DFT results

According to DFT-r2SCAN, La2Ir2Cu [C2/c] has a principal component of the electric field gradient at the lanthanum site of 11.9 ×10²¹ V/m², a La-site field-gradient asymmetry parameter of 0.72, a magnitude of e²qQ/h at the La site of 59.4 MHz, a highest ν_NQR(La) of 12.0 MHz, a principal component of the electric field gradient at the copper site of -4.85 ×10²¹ V/m² and a Cu-site field-gradient asymmetry parameter of 0.32. According to DFT-r2SCAN, Mg3Si9B36C [R3m] has a principal component of the electric field gradient at the magnesium site of 0.37 ×10²¹ V/m², a Mg-site field-gradient asymmetry parameter of 0.57, a magnitude of e²qQ/h at the Mg site of 1.78 MHz, a highest ν_NQR(Mg) of 0.504 MHz, a principal component of the electric field gradient at the carbon site of -0.86 ×10²¹ V/m² and a C-site field-gradient asymmetry parameter of 0.00. At the DFT-r2SCAN level, Ti2Pd9Pt [P4/mmm] shows an avg. Bader charge (Ti) of 1.59 e, an avg. Bader charge (Pd) of -0.32 e and an avg. Bader charge (Pt) of -0.31 e. At the r²SCAN+rVV10 level, TlPaBr6 [C2/m] shows a ΔEf of -1.43 eV/atom. At the DFT-r2SCAN level, LiGd(CN2)2 [P21/m] shows a number of electrons in occupied 2p states per N atom of 3.9 and a band center ε_2p − E_VBM of occupied N states of -3.22 eV. According to DFT-HSE06, Pd14SnTe [P4/mmm] has a theoretical E_gap of 0.00 eV. At the DFT-r2SCAN level, La6Co3Zn [P21/m] shows a ΔEf of 0.00 eV/atom. According to DFT-r2SCAN, Ni3AuBi8 [R-3] has a product of resistivity and electron mean free path along the least favourable axis of 20.7 ×10⁻¹⁶ Ω m². According to DFT-r2SCAN, hexagonal gadolinium oxysulfide has a TN of 5.8 K, a magnetic transition temperature (MFA) of 11 K, a paramagnetic Curie temperature θp of -33 K, a bandwidth of spin-wave excitations of 1.6 meV, a maximum spin wave speed c_max of 0.72 km/s and a spin-wave velocity along the slowest direction of 0.26 km/s. When Gd2O2S (P-3m1) is measured, the Néel temperature is 5.5 K (from the specific heat's peak, on a polycrystal). At the r²SCAN+U level, Mn2O3(OH) [Pmc21] shows a mean Mn Bader volume of 7.5 Å3, a mean O Bader volume of 12.2 Å3 and a mean H Bader volume of 1.4 Å3. According to DFT-r2SCAN, Mg3Au7 [C2/m] has a shortest Mg–Au bond length of 2.78 Å and a shortest Au–Au distance of 2.87 Å. At the DFT-r2SCAN level, NbMnGe [P-62m] shows an atomic volume of 15.4 Å³/atom. Experiment gives it a volume of 14.94 Å³/atom (diffraction).